compound; symmetry; case; theory; V/N [A^3/atom]; observed
TaW3Mo4; Pmmm; -; HSE06; 15.8; -
Ti3Mo3SnGe; R3; -; PBEsol; 15.8; -
Pb5Si3; Amm2; -; PBEsol; 31.7; -
BeCu2SiS4; I-42m; -; PBEsol; 16.3; -
Nb5Co; P2/m; -; HISS; 16.5; -
AgZnSn; P6_3mc; -; PET-MAD-S 1.6 (machine-learned potential); 22.7; -
In4Ge2TeS; I-4; -; r2SCAN+rVV10; 29.8; -
Ru2GeAl; P4/mmm; -; PET-OMat-S (machine-learned potential); 13.7; -
SrTa2SO5; Cm; -; MACE-MPA-0 (machine-learned potential); 16.2; -
NiSn; P6_3/mmc; -; optB86b-vdW; 17.2; volume 18.18 Å³/atom (diffraction)
Sr2SH2; I4/mmm; -; SCAN; 18.9; -
iron monosilicide; Pm-3m; at p = 6 GPa; r2SCAN; 9.9; -
IrSbP; P2_1/c; +3% isotropic strain within the (001) plane; r2SCAN; 19.5; -
BaIn2Ga2; I4/mmm; +2.4% isotropic strain within the (110) plane; PBEsol; 25.9; -
MgPt2Ga; P4/mmm; -; N12-SX; 14.9; -
Be2Ge2PBiAs2; C2; -; PBEsol; 20.7; -